Calculated properties

Ag₂BiO₃ (#7); r2SCAN; average volume per atom: 15 Å³/atom; vs measured: volume = 14.99 Å³/atom (diffraction)
BaYBi (#139); r2SCAN; average volume per atom: 38 Å³/atom
TbB₁₂ (#225); PET-OMat-S (machine-learned potential); average volume per atom: 8 Å³/atom
Sc₃Hf₂ZrIr₆ (#65); PET-OMat-S (machine-learned potential); average volume per atom: 17 Å³/atom